DFT results

formula  space group  case  theory  remark  result  measured
HfN₂OZr  I4mm, No. 107  at 3 GPa  HSE06+BSE  -  binding energy of the first direct exciton 0.334 eV; lowest bright exciton energy 2.878 eV; n at 589 nm including e–h interaction 2.507  -
Br₄Si  I4̄2m, No. 121  -  LDA (VWN)  -  theoretical band gap 3.95 eV  -
Ag₃AuCa  I4mm, No. 107  -  r²SCAN  -  density of electronic states g(E) within roughly 0.2 eV on either side of the Fermi level 0.377 states/eV per atom  -
HgSeTe₄Zn₄  R3m, No. 160  -  GGA-PBEsol  without LO-TO splitting  highest optical phonon frequency at Γ 217 cm^-1  -
Al₃BaGaO₈Sr  P3, No. 143  -  HSE  -  theoretical band gap 5.74 eV  -
In4NP2Sb  P-4m2  -  DFT-LDA  -  density of electronic states g(E) within roughly 0.2 eV on either side of the Fermi level 0.123 states/eV per atom  -
CuHfIr  Cmcm, No. 63  +0.8% biaxial strain in the (010) plane  HSE  -  volume 16.3 Å^3/atom  -
CdInPTe  R3m, No. 160  -  PET-OMat-S (machine-learned potential)  without LO-TO splitting  highest optical phonon frequency at Γ 273 cm^-1  -
BiLaRb₂S₄  P2/m, No. 10  at 4 GPa  HSE  -  volume 27.4 Å^3/atom  -
Cu₆S₄Se₄SnW  Imm2, No. 44  -  GGA-PBEsol  -  bulk modulus K 61 GPa  -
WC-type HfS  P6̄m2, No. 187  +2.4% biaxial strain in the (11-20) plane, other dimensions held  BLYP  -  theoretical band gap 0.00 eV  -
N₂VZr  Pmma, No. 51  -  r2SCAN+D3(BJ)  -  heat of formation -1.48 eV per atom  -
Ce₃FeN  Pm3̄m, No. 221  -  MACE-MPA-0 (machine-learned potential)  not the ground state  volume 22.4 Å^3/atom  -
Ba₂HfP₄Zr  P2/m, No. 10  -  MACE-MPA-0 (machine-learned potential)  -  heat of formation -1.13 eV per atom  -
Ba₂Ni  R3̄m, No. 166  -  HSE  -  volume 43.8 Å^3/atom  -
SrPtP  P-6m2  -  GGA-PBEsol  -  heat of formation -1.12 eV per atom  -
As₅BGa₄  R3m, No. 160  -1% uniaxial strain along [11-20]  HSE  -  volume 20.9 Å^3/atom  -
Ag₅Ir₂  C2/m, No. 12  -  r2SCAN+rVV10  -  heat of formation 0.35 eV per atom  -
Ag₄AuNi  P4/mmm, No. 123  on the lattice of Rh4NiAu  MACE-MPA-0 (machine-learned potential)  without LO-TO splitting  highest optical phonon frequency at Γ 263 cm^-1  -
wurtzite CdS  P6₃mc, No. 186  +2% uniaxial strain along [0001], other dimensions held  B3PW91  -  theoretical band gap 2.42 eV  unstrained CdS (P63mc): band gap 2.4 eV (bulk)
GaPSSe₃  P1, No. 1  -  AM05  -  minimum optical phonon frequency ω_min at the Γ point (imaginary modes negative) 53.82 cm^-1  -
KScTe₂  P6₃/mmc, No. 194  -  GGA-PBEsol  -  reciprocal of the direction-averaged inverse hole effective mass 0.296 m_0; modulus of rigidity (Hill average) 19.26 GPa; Young's modulus (Voigt–Reuss–Hill average) 48.32 GPa; C11 58.61 GPa; C12 21.18 GPa  -
Ba3SrNb2O9  P-3m1  -  HSE  -  volume 15.6 Å^3/atom  Ba3SrNb2O9 (P63/mmc): volume 16.33 Å³/atom (diffraction)
LiP₃Si₂  Imm2, No. 44  +1.5% shear strain between [001] and [100]  PBEsol+D3(BJ)  doubtful: the gap is so narrow that the bands may be crossed or inverted  theoretical band gap 0.14 eV  -
CaMg₃N₆Sb₂  P1, No. 1  -  HISS+SOC  -  theoretical lowest direct bandgap 3.421 eV  -
CuH₃Sr  Cmc2₁, No. 36  at 5 GPa  GGA-PBEsol  -  minimum optical phonon frequency ω_min at the Γ point (imaginary modes negative) 111.6 cm^-1  -
GePt₆Si  I4̄2m, No. 121  -  rev-vdW-DF2  -  density of electronic states g(E) within roughly 0.2 eV on either side of the Fermi level 0.278 states/eV per atom  -
F₆MgSn  Fm3̄m, No. 225  -  r²SCAN  -  heat of formation -3.17 eV per atom  -
AuPdScSn  F4̄3m, No. 216  -  optB86b-vdW  -  heat of formation -0.74 eV per atom  -
AlN₂Sc  R3m, No. 160  at 4 GPa  GLLB-SC  doubtful  conduction-band effective mass 1.76 m_0  -
GaIO₆Pb  P312, No. 149  -0.5% biaxial strain in the (0001) plane  SCAN  -  strain energy per atom 0.737 meV atom⁻¹; average in-plane stress (tensile positive) -1.324 GPa  -
Ba2Ca2Au4As3P  Cm  at 1 GPa  r²SCAN  -  a-axis lattice constant 18.52 Å; unit-cell parameter b 4.441 Å; cell parameter along the c axis 7.697 Å; mass per unit volume 8.066 g/cm³; nearest-neighbor distance averaged over all atoms 2.783 Å; distance from calcium to the closest atom in its first coordination shell 3.079 Å  -